r2SCAN predicts that Cs2Mn2AsN (P4mm, #99) has a volume of 31.1 A^3/atom.

Experiment gives ZnIn2Te4 (I-4) a band gap of 1.4 eV (roughly, a direct gap, at an unstated temperature, by optical absorption). HSEsol gives ZnIn2Te4 (I-4) a calculated E_gap of 1.71 eV.

r²SCAN+rVV10 predicts that LuOCl (lutetium oxide chloride) (R-3m, #166) has a K0 of 46 GPa.

r2SCAN gives La2Ru2Rh3B4 (Fmmm, #69) a density of 8.81 g/cm^3, a crystal binding energy relative to isolated atoms of 6.30 eV/atom and a N(EF) of 0.43 per eV per atom.